First-principles data

D019 WCo3 (P63/mmc), -3% biaxial strain in the (10-10) plane / PBEsol / average volume per atom 10.7 Å3/atom [measured: unstrained WCo3 (P63/mmc): volume = 11.69 Å³/atom (diffraction)]
orthorhombic Au2GeSiS4 (Fmm2) / LDA (remark: without LO-TO splitting) / maximum zone-center phonon frequency (no LO-TO splitting) 508 cm^-1
rhombohedral Cr3N2 (R-3m) / PBEsol / average volume per atom 8.6 Å3/atom
orthorhombic Cd2ZnSeTe2 (Imm2) / PBEsol / average volume per atom 29.9 Å3/atom